With PBEsol, we obtain for ordered Ba0.5Sr0.5F2 (P4/nmm, #129) (biaxial ε∥ = -0.5%, (001) plane) a relative change in the (001) interplanar spacing of 0.416 %. With PBE, we obtain for InGa2BN4 (P3m1) a volume per atom of 11.5 Å³ per atom. With RPBE, we obtain for PdPtFe2 (Pmmm, #47) a magnetization M of 1.64 μ_B/atom. Calculations on ordered In0.5Ga0.5N (P3m1, #156) (under 6 GPa) with PBE yield a lattice parameter along the a axis of 3.346 Å, a lattice constant c of 5.492 Å, a ρ of 6.630 g cm⁻³, a mean distance to the closest neighbouring atom of 1.991 Å and an avg. 1NN shell distance (Ga site) of 1.924 Å. With r2SCAN+D3(BJ), we obtain for ordered Sb2S1.5Se1.5 (P2_1/m, #11) (biaxial ε∥ = -1%, (001) plane) a volume per atom of 25.8 Å³ per atom. Calculations on InSc2YN4 (I4/mmm, #139) ([110], [001] shear strain component = +4.5%) with PBEsol (remark: without LO-TO splitting) yield a highest phonon wavenumber at q = 0 (without LO–TO splitting) of 537 1/cm. With PBEsol, we obtain for Al2InSc2N5 (I4/mmm, #139) a lattice parameter along the a axis of 3.114 Å, a lattice constant c of 21.67 Å, a ρ of 5.194 g cm⁻³, a mean distance to the closest neighbouring atom of 2.034 Å, a d_min(Al–first shell) of 1.920 Å and a longest center-to-vertex distance in the Al coordination polyhedron of 2.203 Å. With PBEsol, we obtain for Ba2BiTaO6 (R-3) (+0.8% biaxial strain in the (0001) plane) a lattice parameter along the a axis of 6.121 Å, a lattice constant c of 14.47 Å, a ρ of 8.069 g cm⁻³, a mean distance to the closest neighbouring atom of 2.172 Å, a d_min(Bi–first shell) of 2.348 Å and a longest center-to-vertex distance in the Bi coordination polyhedron of 2.348 Å. With PBE, we obtain for TiSnO3 (Amm2, #38) (under 5 GPa) a volume per atom of 12.4 Å³ per atom. With PBE0, we obtain for LuYO3 (R3c, #161) (-1.5% strain applied along the [11-20] axis) (remark: doubtful: it includes the strain energy of another functional's geometry) a strain energy of 3.084 meV atom⁻¹. Calculations on PdAgSn8 (C222) with PBE yield a volume per atom of 26.3 Å³ per atom. Calculations on hcp rhenium (P6_3/mmc, #194) (+1.6% strain applied along the [1-100] axis) with PET-OMat-S (machine-learned potential) yield a softest optical mode frequency at q = 0 (negative if unstable) of 105.3 1/cm. Calculations on Bi3Hg (Pm-3m, #221) with SCAN (remark: doubtful) yield a Fermi velocity averaged over the Fermi surface of 5.601 10⁵ m/s. With rev-vdW-DF2, we obtain for ZnGeO2 (Pnma) a calculated bandgap energy of 1.02 eV. Calculations on ordered Hf0.25Zr0.75O2 (P-4m2, #115) (biaxial ε∥ = +0.75%, (001) plane) with SevenNet-0 (machine-learned potential) yield a strain energy of 2.082 meV atom⁻¹ and a mean biaxial stress (tension positive) of 3.801 GPa. Calculations on HfPbS3 (Pnma, #62) with PBE yield a lattice parameter along the a axis of 9.283 Å, a b-axis lattice constant of 3.778 Å, a lattice constant c of 14.17 Å, a ρ of 6.442 g cm⁻³ and a mean distance to the closest neighbouring atom of 2.574 Å. As measured, HfPbS3 (Pnma) has a = 8.988, b = 3.739, c = 13.924 Å (diffraction, on the paper's own axes) and a density of 6.84 g/cm³ (orthorhombic, X-ray density). Calculations on ScYBN3 (C2/m, #12) with PET-MAD-S 1.6 (machine-learned potential) yield a formation energy per atom of -1.45 eV atom⁻¹. Calculations on Al4Sr (I4/mmm, #139) (+1.5% strain applied along the [001] axis) with revPBE+D3(BJ) yield a strain energy of 1.787 meV atom⁻¹ and a stress along the uniaxial loading direction (positive for tension) of 1.719 GPa. With PBEsol, we obtain for W2CrS6O3 (Cmmm) a volume per atom of 23.0 Å³ per atom. Calculations on rock-salt lead(II) telluride with PBEsol yield a volume per atom of 33.2 Å³ per atom. As measured, it has a volume of 33.60 Å³/atom (diffraction). With PBEsol, we obtain for BaTaAsO2 (P4/mmm) a formation energy per atom of -1.90 eV atom⁻¹. Calculations on Ti3NbSi8 (Pmm2, #25) (-2% strain applied along the [100] axis) with PBEsol (remark: doubtful: the average over energy may be far from the value at the Fermi level itself, and can even change the other way) yield an electronic DOS in a window of about ±0.4 eV centered on the Fermi energy of 0.323 states/eV per atom. With EAM (force field), we obtain for Ni2Co2FeAl3 (I4mm, #107) (+1.6% strain applied along the [100] axis) a strain energy of 1.366 meV atom⁻¹ and a stress along the uniaxial loading direction (positive for tension) of 2.125 GPa. With PBEsol, we obtain for a sheet of TaSnSe2S2 an electronic DOS in a window of about ±0.2 eV centered on the Fermi energy of 0.475 states/eV per atom. With PET-OMat-S (machine-learned potential), we obtain for Cd2Pt2RuCr (R3m, #160) a softest optical mode frequency at q = 0 (negative if unstable) of 41.79 1/cm. With GW (G0W0@PBE), we obtain for ordered Al1.5Ga0.5O3 (R3, #146) (under 8 GPa) a calculated smallest direct gap of 7.835 eV. As measured, Al1.5Ga0.5O3 (alloy, R-3c) has a band gap of 7.88 eV (film, XPS energy-loss onset). Calculations on InZnLa6C2 (P4/mmm, #123) with PBEsol yield a volume per atom of 27.1 Å³ per atom. Calculations on Al2Mo3Nb3 (R32, #155) (biaxial ε∥ = -2%, (0001) plane) with revPBE yield a volume per atom of 16.2 Å³ per atom. With revTPSS, we obtain for rock-salt zirconium mononitride a volume per atom of 12.0 Å³ per atom. When it is measured, the volume is 11.99 Å³/atom (diffraction). Calculations on GaInAsSb (Pmm2, #25) (under 3 GPa) with PBE yield a longest center-to-vertex distance in the Ga coordination polyhedron of 2.627 Å and a relative volume variation of -5.409 %. With PBE, we obtain for HfMgSi2O7 (C2, #5) (biaxial ε∥ = +1.2%, (010) plane) a lattice parameter along the a axis of 6.658 Å, a b-axis lattice constant of 8.425 Å, a lattice constant c of 4.818 Å, a ρ of 4.692 g cm⁻³, a mean distance to the closest neighbouring atom of 1.722 Å and a d_min(Hf–first shell) of 2.046 Å. Calculations on ordered Ge0.75Si0.25 (C2/m, #12) ((001) plane strained biaxially by -3%, remaining dimensions unchanged) with PBEsol yield a softest optical mode frequency at q = 0 (negative if unstable) of 30.90 1/cm.